Computed values

NiAgIr₂ (P4/mmm) by DFT (r2SCAN) -> bulk modulus 247 GPa
CaLa3 (Pm-3m) by PET-OMAD-S (machine-learned potential) -> bulk modulus 23 GPa
marcasite FeS2 (Pnnm) by DFT-PBEsol -> bulk modulus 174 GPa; vs experiment: bulk modulus = 146.5 GPa (marcasite, 298 K, DAC XRD compression)
ordered Mg₂Sn₀.₅Ge₀.₅ (P4/mmm) by PET-OMAD-S (machine-learned potential) -> bulk modulus 45 GPa
Cd₃PbF₈ (Pm-3m) by DFT-PBEsol -> bulk modulus 100 GPa
TaNb₂C₃ (P-3m1) by DFT-PBEsol -> bulk modulus 328 GPa
NbRuSi (F-43m) by DFT-PBEsol -> bulk modulus 198 GPa
omega-phase zirconium by DFT-PBEsol -> bulk modulus 102 GPa; vs experiment: bulk modulus = 104 GPa (ultrasonic interferometry at 6.9-10.9 GPa)